First-principles data

formula & symmetry & system & theory & remark & result & experiment \\
\hline
Ge-III & - & - & vdW-DF-cx & - & Voigt–Reuss–Hill shear modulus 48.29 GPa; E$_{Hill}$ 115.3 GPa; C$_{11}$ 154.1 GPa; C$_{12}$ 25.51 GPa; C$_{13}$ 31.85 GPa & Ge (Fd-3m): shear modulus 54.8 GPa, Young's modulus 132 GPa \\
InSe & - & 2D slab & GLLB-SC & - & direction-averaged hole mass m$_h$ (harmonic mean) 4.047 m0 & - \\
Ba$_3$Pd$_2$Zn$_2$ & Immm & - & PET-OMat-S (machine-learned potential) & - & bulk elastic modulus 26 GPa & - \\
PdNb2Se6 & C2/m & - & rev-vdW-DF2 & - & average DOS within approximately ±0.2 eV of the Fermi level 0.541 states/eV per atom & - \\
MgCu$_2$TiS$_4$ & I-4 & - & MACE-MPA-0 (machine-learned potential) & - & formation energy from the elements -0.90 eV/atom & - \\
hexagonal Mn3Ge & P63/mmc & -0.75% uniaxial strain along [0001] & PBEsol & - & average DOS within approximately ±0.2 eV of the Fermi level 1.262 states/eV per atom; spin polarization around the Fermi energy 52.84 %; maximum local spin moment 1.451 Bohr magnetons; strain-induced change in total energy 0.881 meV per atom; uniaxial tensile stress (negative in compression) -2.575 GPa & unstrained Mn3Ge (hexagonal, P63/mmc): ordered moment 2 μB (for Mn, neutron diffraction) \\
CaZrN$_2$O$_8$ & P-3 & - & MACE-MPA-0 (machine-learned potential) & without LO-TO splitting & highest phonon wavenumber at q = 0 (without LO–TO splitting) 947 cm^-1 & - \\
LaLuS3 & Pnma & - & SCAN+rVV10 & - & computed E$_g$ (direct) 2.680 eV & - \\
portlandite (CaH$_2$O$_2$) & - & - & AFQMC & - & cohesive energy per atom 4.457 eV/atom & cohesive energy 2097.9 kJ/mol (298 K, standard enthalpy of atomisation) \\
KSmO$_2$ & R-3m & - & r2SCAN & doubtful: the run may have ended in a false, metastable or unconverged electronic or spin state & maximum local spin moment 4.841 Bohr magnetons & - \\
LiAg2InCl6 & R3 & - & r²SCAN-L & - & direction-averaged hole mass m$_h$ (harmonic mean) 3.164 m0 & - \\
BaIrF$_6$ & R-3m & -3% uniaxial strain along [11-20] & r2SCAN & - & average DOS within approximately ±0.2 eV of the Fermi level 0.691 states/eV per atom; spin polarization around the Fermi energy -99.97 %; maximum local spin moment 0.722 Bohr magnetons; uniaxial tensile stress (negative in compression) -1.738 GPa & - \\
AgFeSnSe$_4$ & Imma & -1% biaxial strain in the (001) plane & HSE06 & - & magnetization M 0.14 μ_B/atom & - \\
CsNiBr$_3$ & P6$_3$/mmc & - & HSE06 & - & computed E$_g$ 3.36 eV & - \\
Sr4In2Au6Sn3Ge5 & Fmm2 & - & HISS & - & average DOS within approximately ±0.4 eV of the Fermi level 0.216 states/eV per atom & - \\
Rb$_2$NaNF$_6$ & Fm-3m & - & evGW0@r²SCAN & - & computed E$_g$ 6.06 eV & - \\
C8H6S2 & P21/c & - & rVV10 & - & computed E$_g$ 2.38 eV & - \\
K$_2$CuC$_2$O$_6$ & Fdd2 & at 9 GPa & r2SCAN & - & V/N 11.6 Å³/atom & K2CuC2O6 (Fdd2) at ambient pressure: volume 14.11 Å³/atom (diffraction) \\
Hg$_3$Zn$_5$S$_6$Se$_2$ & P3m1 & - & HSE06 & - & computed E$_g$ (direct) 0.730 eV & - \\
CrF6 & R-3 & +1.5% biaxial strain in the (11-20) plane & LDA & - & strain-induced change in total energy 0.835 meV per atom; mean in-plane normal stress in the tension-positive convention 0.761 GPa & - \\
Li$_3$PO$_4$ & I-42m & - & HSE06 & - & computed E$_g$ 8.07 eV & Li3PO4 (Pnma): optical gap 8.16 eV (single crystal, 293 K, optical absorption edge at K = 100 cm-1) \\
LiMgAu$_8$Zn$_2$Ga$_4$ & I4/mmm & - & LDA & doubtful: it includes the strain energy of another functional's geometry & formation energy from the elements -0.27 eV/atom & - \\
OsInO$_4$ & P2$_1$/c & - & vdW-DF-cx & - & magnetization M 0.05 μ_B/atom & - \\
LaClAt2 & R3m & +3% biaxial strain in the (0001) plane, other dimensions held & rev-vdW-DF2 & - & direction-averaged hole mass m$_h$ (harmonic mean) 0.526 m0; strain-induced change in total energy 16.40 meV per atom; mean in-plane normal stress in the tension-positive convention 2.170 GPa & - \\
InAlP2 & P3m1 & - & SCAN & - & computed E$_g$ 1.77 eV & Al0.5In0.5P (alloy, F-43m): smallest direct gap 2.61 eV (film, 6e+17 carriers per cm³, p-type cladding layer in laser structure, photoreflectance) \\
Tl$_2$S & C2/m & - & BEEF-vdW & - & computed E$_g$ (direct) 0.563 eV & Tl2S (R-3): band gap 1.0 eV (approximate) \\
Ti$_7$Mo & P4/mmm & - & r2SCAN & - & computed E$_g$ 0.00 eV & - \\
TiRhCoPb & F-43m & - & PBEsol+DMFT & not the ground state & maximum dynamically screened moment of a d shell in the paramagnetic state 1.238 Bohr magnetons; highest instantaneous on-site magnetic moment of the d electrons 1.659 Bohr magnetons & - \\
CdHgZn$_6$Te$_8$ & Cm & -3% uniaxial strain along [010] & r2SCAN & - & electron band mass 0.10 m0 & - \\
TaVPt$_8$ & Cmmm & on the lattice of ZrTaPt8 & HSE06 & doubtful: the average over energy may be far from the value at the Fermi level itself, and can even change the other way & average DOS within approximately ±0.2 eV of the Fermi level 0.713 states/eV per atom & - \\
Ca$_2$AuZn$_2$Sb$_3$ & P6$_3$/mmc & at 0.5 GPa & BEEF-vdW & - & average DOS within approximately ±0.4 eV of the Fermi level 0.126 states/eV per atom & - \\
SrPtPb6 & P4/mmm & - & MACE-MPA-0 (machine-learned potential) & - & bulk elastic modulus 38 GPa & - \\